DFT results

With r²SCAN, we obtain for Li4 Mn3 Nb3 O16 Te2 in Cm (under uniaxial strain of +1.2% in the [010] direction) (remark: not the ground state) a maximum distance from Mn to its first-shell neighbors of 2.284 angstrom and a ⟨ε$_⊥$⟩ of -0.360 %.
In the lab, Na2Gd2Ti3O10 (I4/mmm) shows a = 3.787, c = 28.278 Å (powder XRD). Calculations on Ruddlesden–Popper Na$_2$Gd$_2$Ti$_3$O$_{10}$ with PBE+U yield a unit-cell parameter a of 3.831 angstrom and a unit cell dimension c of 28.67 angstrom.
With r2SCAN+D3(BJ), we obtain for hafnium(III) chloride in P6$_3$/mcm (at 0.5 GPa) a unit-cell parameter a of 6.235 angstrom, a unit cell dimension c of 5.892 angstrom, a mass per unit volume of 4.769 g/cm³, a ⟨d$_{NN}$⟩ of 2.507 angstrom, a shortest Cl–neighbor distance in the first coordination shell of 2.507 angstrom and a maximum distance from Cl to its first-shell neighbors of 2.507 angstrom.
Calculations on Cd1 O4 Zn3 in Cm with PBEsol+D3 yield a cell volume per atom of 12.7 Å³ per atom.
With rVV10, we obtain for Cl6 Ga1 Ti1 in R3 a mass per unit volume of 2.870 g/cm³, a ⟨d$_{NN}$⟩ of 2.419 angstrom, a unit-cell parameter a of 6.209 angstrom and a ⟨d$_{NN}$⟩ (Ga site, 6-fold coordination) of 2.444 angstrom.
Calculations on Al1 Cu2 In1 O4 in C2/m ((001)-plane biaxial strain: +1%, cell clamped out of plane) with AM05 yield a CBM effective mass of 0.50 m_e.
With PBE+U, we obtain for a sheet of ZrMo2O8 (+3.2% uniaxial strain in its plane, at right angles to a shortest lattice vector, other dimensions held) an ionization energy of 8.73 eV.
Calculations on Ni1 Sn8 Zn1 in C222 ((100)-plane biaxial strain: +1.5%) with PBE yield a density of states within about 0.2 eV of the Fermi energy of 0.492 states/eV per atom, an energy difference ΔE with respect to the unstrained lattice of 2.867 meV atom⁻¹ and an average in-plane normal stress (+ tensile, − compressive) of 1.246 GPa.
With PBEsol, we obtain for Hf1 Nb1 Si4 Ti2 in Pmmm ((100)-plane biaxial strain: -0.8%) a density of states within about 0.2 eV of the Fermi energy of 0.568 states/eV per atom, an energy difference ΔE with respect to the unstrained lattice of 1.409 meV atom⁻¹ and an average in-plane normal stress (+ tensile, − compressive) of -1.723 GPa.
Measurements on unstrained MgGeO3 (C2/c) find a volume of 10.88 Å³/atom (293 K, diffraction). Calculations on perovskite MgGeO3 in Pnma (-3% uniaxial strain along [001]) with MACE-MPA-0 (machine-learned potential) yield a cell volume per atom of 9.4 Å³ per atom.
Experiment gives unstrained MgO (Fm-3m) a = 4.213 Å (bulk). Experiment gives unstrained MgO (magnesia, Fm-3m) a density of 3.58 g/cm³. With PBEsol, we obtain for magnesium monoxide in Fm$\bar{3}$m ((111)-plane biaxial strain: +3%) a unit-cell parameter a of 4.279 angstrom, a mass per unit volume of 3.419 g/cm³, a ⟨d$_{NN}$⟩ of 2.140 angstrom, a shortest O–neighbor distance in the first coordination shell of 2.140 angstrom, a maximum distance from O to its first-shell neighbors of 2.140 angstrom and a strain perpendicular to the (111) plane of -1.085 %.
With rSCAN, we obtain for Cu2GaAlO4 in P-3m1 (remark: doubtful) a hole conductivity effective mass (directional harmonic mean) of 4.138 m_e.
Calculations on Hf3In2Ga3 in P-6m2 with r²SCAN (remark: doubtful: it includes the strain energy of another functional's geometry) yield an E$_f$ of -0.21 eV per atom.
Calculations on Cd1 Te2 Zn1 in P4/mmm with PBEsol yield a unit-cell parameter a of 4.127 angstrom, a unit cell dimension c of 5.833 angstrom, a mass per unit volume of 7.239 g/cm³ and a ⟨d$_{NN}$⟩ of 2.917 angstrom.
Experimentally, unstrained P3N5 (Imm2) has a volume of 9.25 Å³/atom (diffraction). Calculations on gamma-P3N5 in Imm2 (-1.2% biaxial strain in the (001) plane) with LDA yield a cell volume per atom of 8.9 Å³ per atom.
With WC, we obtain for Al1 In1 O3 in Imma a CBM effective mass of 0.28 m_e.